In experiments on KBH4 (P42/nmc), the volume is 12.01 Å³/atom (diffraction). According to r2SCAN0, β-KBH4 has a volume of 12 Å³/atom. Experimentally, BaSO4 (Pnma) has a shear modulus of 22.8 GPa (barite), a Young's modulus of 57.8 GPa (barite, polycrystal, natural massive barite) and a Poisson's ratio of 0.31 (barite, isotropic polycrystalline average). According to PBEsol, barite (BaSO4) has an isotropic shear modulus of 14.5 GPa, an isotropic Young's modulus of 40.1 GPa, an isotropic Poisson's ratio of 0.384, an elastic constant C11 of 96.3 GPa, an elastic constant C12 of 49.2 GPa and an elastic constant C13 of 36.7 GPa. When SnS2 (P-3m1) is measured, the band gap is 2.3 eV (hexagonal). At the r2SCAN+rVV10 level, 2H-SnS2 [#164] shows a computed band gap of 1.7 eV. At the optB86b-vdW level, cubic Laves phase HfV2 shows a spin moment of V of 0.00 μB. When TiO2 (P42/mnm) is measured, the volume is 10.40 Å³/atom (diffraction). At the rVV10 level, rutile TiO2 [P42/mnm] shows a volume of 11 Å³/atom. Experiment gives Mn3O4 (I41/amd) an ordered moment of 4.34 μB (hausmannite, for Mn, 4.7 K, tetrahedral A site). At the vdW-DF-cx level, tetragonal Mn3O4 [#141] shows a spin moment of Mn of 3.69 μB. Measurements on Ba2YInSe5 (Cmc21) find a volume of 29.37 Å³/atom (153 K, diffraction). According to r2SCAN+rVV10, orthorhombic Ba2YInSe5 [#36] has a volume of 30 Å³/atom. At the MS2 level, tetragonal UAs2 [#129] shows a net magnetic moment of 0.5 μB/atom. When CaZnOS (P63mc) is measured, the band gap is 4.27 eV (powder, diffuse reflectance). At the r2SCANh level, CaZnOS [P63mc] shows a computed least direct gap of 4.07 eV. Measurements on SnSe (Pnma) find a = 11.5, b = 4.15, c = 4.44 Å (orthorhombic GeS-type layered (gamma phase), ceramic, 300 K, Pnma setting, powder XRD, on the paper's own axes). At the r2SCAN+rVV10 level, alpha-SnSe [Pnma] shows a lattice constant a of 11.528 Å, a lattice constant b of 4.121 Å and a lattice constant c of 4.576 Å. According to r2SCAN+rVV10, trigonal (NH4)6Sb4(SO4)3F12 [#143] has a formation energy of -1.3 eV/atom. As measured, Ni2ZrAl (Fm-3m) has a = 6.123 Å (Cu2MnAl type). According to B3LYP, Heusler Ni2ZrAl has a lattice constant a of 6.145 Å. Experimentally, ThRh3 (Pm-3m) has a volume of 17.82 Å³/atom (diffraction). According to RPBE, cubic ThRh3 [#221] has a volume of 18 Å³/atom. Experiment gives NbF5 (C2/m) a formation enthalpy of -1813.8 kJ/mol (298 K). At the r2SCAN+rVV10 level, NbF5 [C2/m] shows a formation energy of -3.4 eV/atom. In the lab, AgGaS2 (I-42d) shows a C33 of 75.8 GPa (tetragonal, single crystal, 298 K), a C44 of 24.1 GPa (chalcopyrite, Brillouin scattering) and a C66 of 31.4 GPa (average of published measurements). At the RPBE level, chalcopyrite AgGaS2 [I-42d] shows an elastic constant C33 of 65.1 GPa, an elastic constant C44 of 26.8 GPa and an elastic constant C66 of 29.4 GPa. Experiment gives SrFe2As2 (I4/mmm) a highest zone-centre phonon of 264 cm⁻¹ (tetragonal ThCr2Si2 type, 300 K, polarized Raman scattering). At the PBEsol, harmonic, on the crystal relaxed again in that level, SrFe2As2 [I4/mmm] (remark: relaxed again to a c axis 7% shorter than its ground state's; without LO-TO splitting) shows a highest zone-center phonon frequency of 314 cm-1. According to optB88-vdW, CoF2 [P42/mnm] has an elastic constant C33 of 191 GPa, an elastic constant C44 of 33.6 GPa and an elastic constant C66 of 84.7 GPa. As measured, Fe (Im-3m) has a bulk modulus of 168 GPa (bcc). According to RPBE, α-Fe has a bulk modulus of 171 GPa. In experiments on Ti2O3 (R-3c), a = 5.139, c = 13.659 Å (D5_1). At the revPBE level, corundum-type Ti2O3 [R-3c] shows a lattice constant a of 5.135 Å and a lattice constant c of 14.063 Å. Experiment gives Sb2S3 (Pnma) a bulk modulus of 26.9 GPa. At the HSE06+D3 level, stibnite Sb2S3 [Pnma] shows a bulk modulus of 36 GPa. In experiments on Ca4LaO(BO3)3 (Cm), a = 8.168, b = 16.081, c = 3.63 Å (X-ray diffraction, on the paper's own axes). At the revTPSS level, Ca4LaO(BO3)3 [Cm] shows a lattice constant a of 8.166 Å, a lattice constant b of 16.066 Å, a lattice constant c of 3.641 Å and a cell angle β of 101.56 degrees. In experiments on Ga4SnS7 (Pc), the band gap is 3.1 eV. According to QSGW with the vertex, monoclinic Ga4SnS7 [#7] (single point on the r2SCAN geometry) has a computed least direct gap of 4.18 eV. Experimentally, TiPtSn (F-43m) has a volume of 19.48 Å³/atom (diffraction). At the PBE level, half-Heusler TiPtSn [F-43m] shows a volume of 20 Å³/atom. Measurements on AlP (F-43m) find a zone-centre TO phonon of 54.5 meV, or 440 cm⁻¹ (zincblende). At the PBE+D3 level, zinc-blende AlP [#216] shows a TO phonon at Γ of 442 cm⁻¹. Experimentally, ZrS3 (P21/m) has a = 5.111, b = 3.618, c = 8.973 Å (powder XRD at room temperature, on the paper's own axes). At the r2SCAN+rVV10 level, monoclinic ZrS3 [#11] shows a lattice constant a of 5.147 Å, a lattice constant b of 3.637 Å, a lattice constant c of 9.014 Å and a cell angle β of 97.38 degrees. In the lab, BaGa2Ge2O8 (P21/c) shows a static permittivity of 7 (P21/a, ceramic, at ~13 GHz, 98% dense). According to PBE, monoclinic BaGa2Ge2O8 [#14] has a static dielectric constant of 8. Experiment gives NbC (Fm-3m) a shear modulus of 200 GPa (cubic, 293 K), a Young's modulus of 580 GPa, a Poisson's ratio of 0.22 (experiment of Brown et al. 1966), a C11 of 620 GPa (rock salt, single crystal) and a C12 of 200 GPa (rock salt, single crystal). At the r2SCAN level, rock-salt NbC [Fm-3m] shows an isotropic shear modulus of 215 GPa, an isotropic Young's modulus of 524 GPa, an isotropic Poisson's ratio of 0.221, an elastic constant C11 of 679 GPa, an elastic constant C12 of 130 GPa and an elastic constant C13 of 130 GPa. When LuPO4 (I41/amd) is measured, the bulk modulus is 169.3 GPa (Hill average of elastic constants measured by Brillouin scattering). At the SCAN level, zircon-type LuPO4 [#141] shows a bulk modulus of 171 GPa. In the lab, Li2GeO3 (Cmc21) shows an optical gap of 6.0 eV. At the r2SCANh level, Li2GeO3 [Cmc21] shows a computed band gap of 5.5 eV. Experimentally, SrAuSi3 (I4mm) has a = 4.409, c = 9.947 Å. According to LDA, tetragonal SrAuSi3 [#107] has a lattice constant a of 4.361 Å and a lattice constant c of 9.767 Å. In experiments on Bi12TiO20 (I23), the band gap is 3.1 eV (sillenite, single crystal). At the G0W0@r2SCAN, plus r2SCAN's shift by spin-orbit coupling level, sillenite Bi12TiO20 (single point on the r2SCAN geometry) shows a computed band gap of 3.4 eV. Experiment gives Cs2AgBiBr6 (Fm-3m) a = 11.271 Å (double perovskite). At the rev-vdW-DF2 level, Cs2AgBiBr6 [Fm-3m] shows a lattice constant a of 11.291 Å.